Calculated properties

BiFeO3 (space group Pcca) by r²SCAN+U => bulk elastic modulus 80 GPa [experimental value: BiFeO3 (R3c): bulk modulus 100 GPa (powder, synchrotron XRD in a diamond anvil cell at room temperature)]
NdBO3 (space group Pnma, orthorhombic) by DFT-r2SCAN (remark: without LO-TO splitting) => top zone-centre optical mode 1405 cm-1
Ga2SiSe (space group Pna2_1, orthorhombic) by DFT-HSE06 => calculated Eg^dir 1.52 eV, calculated fundamental gap including spin–orbit effects 1.45 eV, ρ 4.37 g/cc, E_compound − E_competing phases 53 meV per atom
LiMg14InSeS15 (space group Cm, monoclinic) by DFT-HSE06 => calculated fundamental gap including spin–orbit effects 3.85 eV, ρ 2.32 g/cc, E_compound − E_competing phases 25 meV per atom